Computed values

At the GGA-PBEsol level, WSe3O12 (C2) shows an average volume per atom of 9.8 Å^3/atom.
At the GGA-PBEsol level, Sn₃As₄ (P4̄3m) shows an average volume per atom of 27.1 Å^3/atom.
At the GGA-PBEsol level, CaHgAs (C2/m) shows an average volume per atom of 24.9 Å^3/atom.
According to GGA-PBEsol, LiLa2AuO2Se2 (P-4m2) has an average volume per atom of 18.6 Å^3/atom.
According to PET-MAD-S 1.6+D3(BJ) (machine-learned potential), C₈H₁₀N₂O₆ (P1) (+1.2% [100] uniaxial strain) has an average volume per atom of 9.0 Å^3/atom. In experiments on unstrained C8H10N2O6 (P1), the volume is 9.63 Å³/atom (293 K, diffraction).
According to GGA-PBEsol, calcium thiogallate (CaGa₂S₄) (I422) has an average volume per atom of 21.3 Å^3/atom. Experiment gives CaGa2S4 (P21/c) a volume of 22.55 Å³/atom (270 K, diffraction).
According to GGA-PBEsol, P₃Cl₁₄Br (I4/m) (-2% [110] uniaxial strain) has an average volume per atom of 25.9 Å^3/atom.
According to r²SCAN, TiCuAg (P6/mmm) has an average volume per atom of 15.1 Å^3/atom.
According to PET-OMat-S (machine-learned potential), Ti₃Te₄ (C2/m) has an average volume per atom of 24.4 Å^3/atom.
According to GGA-PBEsol, Th3P4-type U₃Sb₄ (+1.6% (111) biaxial strain) has an average volume per atom of 26.1 Å^3/atom. In the lab, unstrained U3Sb4 (I-43d) shows a volume of 27.02 Å³/atom (diffraction).
At the SevenNet-0 (machine-learned potential) level, SrCuSeF (P4/nmm) shows an average volume per atom of 18.6 Å^3/atom. As measured, it has a volume of 18.25 Å³/atom (diffraction).
According to GGA-PBEsol, HfTiSi (P4/nmm) has an average volume per atom of 17.2 Å^3/atom.
At the GGA-PBEsol level, Ba₃Bi₂O₇ (I4/mmm) (+3% (001) biaxial strain) shows an average volume per atom of 18.2 Å^3/atom.
According to HSE06+D3(BJ), C₂₂H₁₈O₂ (P1̄) (under 0.5 GPa pressure) (remark: doubtful: the cell isn't fully relaxed) has an average volume per atom of 8.8 Å^3/atom. As measured, C22H18O2 (P-1) at ambient pressure has a volume of 9.35 Å³/atom (100 K, diffraction).
According to rigid-ion Morse (force field), gadolinium zirconate (Gd₂Zr₂O₇) (C2/m) has an average volume per atom of 17.4 Å^3/atom.
At the SevenNet-0 (machine-learned potential) level, YAuPb (P6₃/mmc) (remark: doubtful: it relaxed to a cell whose proportions differ from the given one's by over 8%) shows an average volume per atom of 24.2 Å^3/atom. As measured, YAuPb (F-43m) has a volume of 25.39 Å³/atom (diffraction).